First-principles data

According to DFT (r2SCAN), LiLuC2O6 (R-3, no. 148) (under uniaxial strain of +0.8% in the [0001] direction) has a computed VBM–CBM gap of 5.2 eV.

At the hybrid DFT (HSE06) level, ZrTi3Si4 (Cm, no. 8) (under uniaxial strain of -1% in the [100] direction) shows a computed VBM–CBM gap of 0.0 eV.

According to HISS, Rb2PbCd2Se4 (C2/m) has a computed VBM–CBM gap of 2.3 eV.

According to GAM, ScMnFe4 (F-43m, no. 216) has a computed VBM–CBM gap of 0.0 eV.

According to HSE12s, SrCr2Sb2 (P-3m1, no. 164) has a computed VBM–CBM gap of 0.0 eV.

At the evGW0@r2SCAN level, half-Heusler TaIrGe (in the TaIrSi lattice) shows a computed VBM–CBM gap of 1.3 eV. As measured, unstrained TaIrGe (cubic half-Heusler (LiAlSi-type), F-43m) has a band gap of 1.64 eV (ceramic, 300 K, UV-vis diffuse reflectance).

According to r2SCAN+D3(BJ), ZnAsS3 (C2/m) (+1.5% biaxial strain in the (001) plane, other dimensions held) has a computed VBM–CBM gap of 1.8 eV.

At the TPSSh level, In2SnTe (I-42d, no. 122) shows a computed VBM–CBM gap of 0.2 eV.

According to HISS, Mg5SSe4 (Immm, no. 71) has a computed VBM–CBM gap of 3.2 eV.

At the DFT (r2SCAN) level, MgBi2HfO6 (R3, no. 146) (applied [11-20]–[0001] shear of +1.5%) shows a computed VBM–CBM gap of 3.5 eV.

At the hybrid DFT (HSE06) level, Cs2H2FCl3 (Fmm2) (+2.4% uniaxial strain along [100]) shows a computed VBM–CBM gap of 6.1 eV.

At the evGW0@PBEsol level, GaAl3N4 (R3m, no. 160) shows a computed VBM–CBM gap of 4.2 eV. Experiment gives Al0.75Ga0.25N (alloy, wurtzite, P63mc) a band gap of 5.25 eV (film, 300 K, deep-UV photoluminescence).

According to hybrid DFT (HSE06), strontium plumbate (C2/m, no. 12) has a computed VBM–CBM gap of 2.2 eV. As measured, SrPbO3 (Pnma) has a band gap of 1.76 eV (optical).

At the DFT-LDA level, Rb2Ga2SiGe (P-6m2, no. 187) ((0001) biaxial strain, ε = +2%) (remark: doubtful: the gap is so narrow that the bands may be crossed or inverted) shows a computed VBM–CBM gap of 0.0 eV.

According to hybrid DFT (HSE06), BaIrGe (P4/nmm) (+3% biaxial strain in the (001) plane, other dimensions held) has a computed VBM–CBM gap of 0.0 eV.

According to r2SCAN+D3(BJ)-ATM, Sc3GaSi2 (Immm) has a computed VBM–CBM gap of 0.0 eV.

According to DFT (r2SCAN), Sr4SeTe3 (Cmmm, no. 65) has a computed VBM–CBM gap of 2.2 eV.

At the HSEsol level, Y2Au2Te (P-6m2) shows a computed VBM–CBM gap of 0.0 eV.

At the hybrid DFT (HSE06) level, RbBa2O6At (R-3, no. 148) shows a computed VBM–CBM gap of 3.2 eV.

At the hybrid DFT (HSE06) level, InAsS (P21/m, no. 11) (under uniaxial strain of +1.6% in the [100] direction) shows a computed VBM–CBM gap of 0.0 eV.

According to DD-r2SCANH, Ag2SnGeBr6 (R3, no. 146) (uniaxial strain ∥ [0001]: -4.5%, transverse dimensions constant) has a computed VBM–CBM gap of 4.2 eV.

According to hybrid DFT (HSE06), PbZn4S4Te (R3m, no. 160) has a computed VBM–CBM gap of 0.8 eV.

According to hybrid DFT (HSE06), HfTiSn2C4 (P3m1, no. 156) has a computed VBM–CBM gap of 1.8 eV.

At the hybrid DFT (HSE06) level, Ta3Rh (Fm-3m) shows a computed VBM–CBM gap of 0.0 eV. As measured, Ta3Rh (A15, Pm-3n) has a band gap of 0 eV (a metal, no gap).

According to r2SCAN+D3(BJ), Sb4Se4Br3Cl (P3m1, no. 156) has a computed VBM–CBM gap of 1.1 eV.

At the DD-r2SCANH level, selenium dioxide (Pmc21, no. 26) (under uniaxial strain of +1% in the [010] direction) shows a computed VBM–CBM gap of 6.4 eV.

According to hybrid DFT (HSE06), Hf3Ge3N8 (R-3m, no. 166) has a computed VBM–CBM gap of 0.6 eV.

At the HISS level, Pb4SiGe3 (R3m, no. 160) shows a computed VBM–CBM gap of 0.0 eV.

According to DFT (PBEsol), Ca3NF3 (Pm-3m, no. 221) has a computed VBM–CBM gap of 2.1 eV.

According to DFT (r2SCAN), RuRhAl (Cmcm) has a computed VBM–CBM gap of 0.0 eV.

At the HSE12 level, NiPt2Au9 (C2/m, no. 12) shows a computed VBM–CBM gap of 0.0 eV.

According to B1WC, In3Al2AsSb4 (R3m) (-1.5% biaxial strain in the (0001) plane, other dimensions held) has a computed VBM–CBM gap of 0.5 eV.